Computed values

Within PBEsol, SnSi2 in Imm2 (remark: without LO-TO splitting) is found to have a top zone-centre optical mode of 464 cm⁻¹.
In the lab, unstrained Cr3PtN (Pm-3m) shows a = 3.879 Å (experimental column of Table 9.1). Cr3PtN in Pm-3m (+3.6% biaxial strain in the (111) plane) was studied in PBE, where its lattice constant a equals 3.898 Å, its mass per unit volume equals 10.26 g/cc, its mean nearest-neighbour distance equals 2.100 Å, its shortest N–neighbor distance in the first coordination shell equals 1.949 Å, its largest N–ligand distance in the first coordination shell equals 1.949 Å and its ε⊥ (normal to the (111) plane) equals -2.594 %.
Within PBE, Tl3Al in P-6m2 is found to have a mean carrier speed at the Fermi energy of 8.680 10⁵ m/s.
CsKWF6 in F-43m was studied in PBE, where its volume per atom equals 21.0 Å³ per atom.
Within LDA, PVO4 in Cmmm (remark: not the ground state) is found to have an enthalpy of formation of -2.53 eV atom⁻¹.
Within HSE06@PBE, SnSiO4 in C2 (under uniaxial strain of +3% in the [001] direction, other dimensions fixed) is found to have a computed direct gap Eg,dir of 4.794 eV.
In the lab, SiC (24-layer polytype, R3m) shows a volume of 10.37 Å³/atom (diffraction). SiC in Imm2 was studied in GFN1-xTB (tight binding), where its volume per atom equals 12.9 Å³ per atom.
As measured, CaCl2 (Pnnm) has a band gap of 10.5 eV (single crystal, XPS and quantum yield). orthorhombic CaCl2 in Pnnm was studied in PBEsol0 (remark: doubtful: the cell may not be fully relaxed), where its computed direct gap Eg,dir equals 7.627 eV.